Calculated properties

Within GGA-PBEsol, the point defect Cd_Zn in Sr₂ZnO₃ (space group Pnma, #62) (1/8 substitution) is found to have a calculated widest gap near the Fermi level of 2.561 eV and a calculated gap between filled and empty levels of 2.561 eV. Within OFR2, the point defect Ce_Ac in AcIrH₆ (space group R-3m, #166) (1/4 substitution) is found to have a calculated widest gap near the Fermi level of 1.516 eV and a calculated gap between filled and empty levels of 0.662 eV. The neutral point defect Va_Rb (7-fold site) in Rb₂AgPS₄ (space group P-1, #2) (32-site supercell) was studied in GGA-PBEsol, where its calculated widest gap near the Fermi level equals 2.192 eV and its calculated gap between filled and empty levels equals 0.000 eV. Measurements on undoped Rb2AgPS4 (P-1) find a band gap of 2.6 eV (298 K, diffuse reflectance). Within BEEF-vdW, the neutral point defect Mg_Be (site 1 of 2) in Mg₂BeCdS₄ (space group R3m, #160) (64-site supercell) is found to have a calculated widest gap near the Fermi level of 2.336 eV and a calculated gap between filled and empty levels of 2.336 eV. A neutral In vacancy (site 1 of 2) in ScIn3Al4N8 (space group C2) (32-atom cell) was studied in DD-r2SCANH (remark: doubtful: the cell, or its vacuum, may be too small for this result), where its calculated widest gap near the Fermi level equals 2.397 eV, its calculated gap between filled and empty levels equals 2.397 eV, its net spin moment of the cell equals 1 μB and its largest spin moment on one atom equals 0.687 μB. Within WC, the neutral point defect Va_Cs in tetragonal CsAgCl₂ (32-site supercell) is found to have a calculated widest gap near the Fermi level of 2.480 eV and a calculated gap between filled and empty levels of 0.000 eV. In the lab, CsAgCl2 (Cmcm) shows an optical gap of 4.38 eV (powder, indirect, microcrystals grown with NaCl additive (Na/Ag = 0.5), Tauc plot). Within HSE06 hybrid DFT, the point defect Ca_Na in CsNa₂H₃ (space group Immm, #71) (1/18 substitution) is found to have a calculated widest gap near the Fermi level of 3.354 eV, a net spin moment of the cell of 1 μB and a largest spin moment on one atom of 0.077 μB. RbKSc₂S₄ (space group P-6m2, #187) was studied in HSE06 hybrid DFT, where its calculated widest gap near the Fermi level equals 2.852 eV and its calculated gap between filled and empty levels equals 2.852 eV. wolframite-type GaTaO4 (space group P2/c) was studied in B3PW91, where its calculated widest gap near the Fermi level equals 5.406 eV and its calculated gap between filled and empty levels equals 5.406 eV. Experimentally, GaTaO4 (P2/c) has a band gap of 4.61 eV (powder, diffuse reflectance). Within HSE06 hybrid DFT, the point defect Mg_Ti in tetragonal BaTiO₃ (25% Mg-doped) is found to have a calculated widest gap near the Fermi level of 3.898 eV and a calculated gap between filled and empty levels of 0.000 eV. Experimentally, undoped BaTiO3 (perovskite, P4mm) has a band gap of 3.3 eV (approximate). V substituting for Ag (site 2 of 2) in Ag3AsS4 (space group Pmn21) (1 in 12) was studied in RS-DDH, where its calculated widest gap near the Fermi level equals 0.779 eV and its calculated gap between filled and empty levels equals 0.779 eV. The neutral point defect Va_O (site 2 of 8) in Mg₄CdZn₃O₈ (space group P3m1, #156) (48-site supercell) was studied in r2SCAN+D3(BJ), where its calculated widest gap near the Fermi level equals 1.505 eV and its calculated gap between filled and empty levels equals 1.505 eV. cubic AlF₃ was studied in evGW0@r2SCAN, where its calculated widest gap near the Fermi level equals 13.07 eV and its calculated gap between filled and empty levels equals 13.07 eV. In the lab, AlF3 (R-3c) shows a band gap of 11.0 eV (approximate value). A neutral I interstitial in InPb2I5 (space group Fmmm) (32-atom cell) was studied in HSE06 hybrid DFT, where its calculated widest gap near the Fermi level equals 1.082 eV and its calculated gap between filled and empty levels equals 0.000 eV. Within PBEsol+D3, Zn₆SSe₂Te₃ (space group Cm, #8) is found to have a calculated widest gap near the Fermi level of 0.345 eV and a calculated gap between filled and empty levels of 0.345 eV. Within HSE06 hybrid DFT, the point defect N_O (site 8 of 8) in HfTiSi₂O₈ (space group Pm, #6) (1/32 substitution) is found to have a calculated widest gap near the Fermi level of 2.979 eV, a calculated gap between filled and empty levels of 2.979 eV, a net spin moment of the cell of 1 μB and a largest spin moment on one atom of 0.682 μB.